We ran r2SCAN on TiMoN$_{2}$ (P4/mmm) and found that its density of states within about 0.2 eV of the Fermi level is 0.591 states/eV per atom and its mean Fermi velocity is 5.429 10⁵ m/s.
We ran PBE+D3(BJ) on TaSTe (R3m) and found that its density is 8.594 g/cm³, its mean distance to the nearest neighbour is 2.575 Å, its lattice constant a is 3.467 Å, its lattice constant c is 18.97 Å and its mean distance from the Ta site to its 6 nearest neighbours is 2.631 Å.
We ran PBEsol on ordered Ta$_{0.2}$Nb$_{0.8}$C (C2/m) and found that its formation energy is -0.65 eV per atom.
Measurements on SnO2 (P42/mnm) at ambient pressure find an electron mass of 0.3 m_e (density-of-states). When SnO2 (P6222) (at 4 GPa) is calculated with MS2, the electron effective mass is 0.38 electron masses.
In experiments on Rb2LiFeF6 (R-3m), the volume is 14.37 Å³/atom (diffraction). When Rb$_{2}$LiFeF$_{6}$ (R-3m) is calculated with PBE+U, the volume is 15.1 Å³ per atom.
When MgTiGeO5 (Amm2) (+4.5% biaxial strain in the (100) plane) is calculated with PBE, the theoretical smallest direct gap is 2.421 eV.
When Co2MnTi (Fm-3m) is calculated with PBEsol, the density of states within about 0.2 eV of the Fermi level is 0.485 states/eV per atom, the mean Fermi velocity is 2.854 10⁵ m/s, the spin polarisation near the Fermi level is 49.92 % and the largest spin moment on one atom is 2.995 μB.
We ran PET-OMat-S (machine-learned potential) on AgCu$_{2}$In (F-43m) and found that its elastic constant C11 is 93.43 GPa, its elastic constant C12 is 97.12 GPa and its elastic constant C44 is 39.35 GPa.
When Y2GaN3 (Cm) is calculated with PBEsol, the mean distance from the Y site to its 4 nearest neighbours is 2.243 Å.
We ran LAK on CdMnSe2 (C2/m) and found that its largest spin moment on one atom is 4.360 μB.
When Al$_{2}$Ni (P-3m1) is calculated with WC, the density of states within about 0.2 eV of the Fermi level is 0.384 states/eV per atom and the mean Fermi velocity is 6.300 10⁵ m/s.
Measurements on unstrained Cs2TeCl6 (Fm-3m) find a highest zone-centre phonon of 289 cm⁻¹ (single crystal, Raman). We ran r2SCAN on vacancy-ordered double perovskite Cs$_{2}$TeCl$_{6}$ (+2% biaxial strain in the (001) plane, other dimensions held) (remark: without LO-TO splitting) and found that its highest zone-center phonon is 277 cm⁻¹.